Computed values

formula; space group; system; theory; compression modulus [GPa]; experiment
Cd6As3Bi; R-3m; -; MACE-MPA-0 (machine-learned potential); 34; -
Th2N2Se; I4/mmm; -; SevenNet-0+D3(BJ) (machine-learned potential); 89; -
InGa3Sb4; P3m1; -; PET-MAD-S 1.6 (machine-learned potential); 47; -
hexagonal WO3; P6/mmm; -; PBE; 177; WO3 (P21/c): bulk modulus 27 GPa
Sn2Ge5Te7; C2/m; -; PET-OMAD-S (machine-learned potential); 47; -
Cd2ZnS3; P3m1; cell parameters taken from Cd2ZnSe3; PBE; 29; -
ordered Cd3As1.5P0.5; R-3m; -; MACE-MPA-0 (machine-learned potential); 49; -
Pb2SbF; P4/mmm; cell parameters taken from Ba2SbF; RPBE; 14; -
Ga4PAsSb2; P3m1; -; PET-MAD-S 1.6 (machine-learned potential); 58; -
Ti5RhAl10; P4mm; -; PET-OMat-S (machine-learned potential); 112; -
fcc Ir; Fm-3m; -; LDA; 406; bulk modulus 355 GPa
MgInGaO4; Imma; -; MACE-MPA-0 (machine-learned potential); 143; -
MoB4; Immm; -; PBEsol; 292; -
BaTiO3; Pm-3m; on the lattice of SrTiO3; SevenNet-0 (machine-learned potential); 218; unstrained BaTiO3 (cubic perovskite, Pm-3m): bulk modulus 200 GPa
PbGe; F-43m; -; MS2; 43; -
Cs2ScAgCl6; P4/mmm; -; PET-OMat-S (machine-learned potential); 19; -